First-principles data

Compound	Space group	experimental value	Functional	Remark	top zone-centre optical mode [cm⁻¹]
Ca2SeS	P4/mmm, no. 123	-	r2SCAN	without LO-TO splitting	222
Ba3Bi2Te2S4	R-3m, no. 166	-	r2SCAN+rVV10	without LO-TO splitting	255
Ag2HfF6	P-62m, no. 189	-	r2SCAN	without LO-TO splitting	510
MgAs2	I4_122, no. 98	-	r2SCAN	without LO-TO splitting	287
lanthanum fluoride selenide	Pnma, no. 62	-	r2SCAN+rVV10	without LO-TO splitting	382
CaVO3	C2/c, no. 15	-	r2SCAN+U	has imaginary modes; without LO-TO splitting	770
Ti(TeO3)2	P21/c	-	r2SCAN	without LO-TO splitting	861
potassium tetraperoxoniobate	I-42m, no. 121	highest zone-centre phonon 840 cm⁻¹ (powder, room-temperature Raman)	r2SCAN	without LO-TO splitting	911
TiRuAl2	F-43m	-	r2SCAN	without LO-TO splitting	386
calcium metaborate-I	-	-	r2SCAN	without LO-TO splitting	1604
Ga2Se2S	Cc, no. 9	-	r2SCAN	without LO-TO splitting	391
Sn2Se3S	Pm, no. 6	-	r2SCAN+rVV10	without LO-TO splitting	299
Rb2Co3S4	Ibam, no. 72	-	r2SCAN	without LO-TO splitting	339
SrSi(AsO4)2	C2/m, no. 12	-	r2SCAN	has imaginary modes; without LO-TO splitting	969
NiPtIrO6	P-31c	-	r2SCAN+U	without LO-TO splitting	660
Ba(ClO4)2·3H2O	P6_3/m, no. 176	-	r2SCAN	without LO-TO splitting	3774
Ba2NiN2	I4/mmm, no. 139	-	r2SCAN	without LO-TO splitting	731
NaCr3O8	C2/m	-	r2SCAN+U	without LO-TO splitting	1043
Sr2SnSeS3	Ama2, no. 40	-	r2SCAN+rVV10	without LO-TO splitting	358
AsTe	Fm-3m	-	r2SCAN+rVV10	without LO-TO splitting	148
Ag2Cr2RhS6	C2/m	-	r2SCAN	without LO-TO splitting	389
dysprosium arsenide	Fm-3m, no. 225	-	r2SCAN	without LO-TO splitting	158
ScCrF6	Fm-3m, no. 225	-	r2SCAN+U	has imaginary modes; without LO-TO splitting	675
BiCdSe2I	C2/m, no. 12	-	r2SCAN+rVV10	without LO-TO splitting	193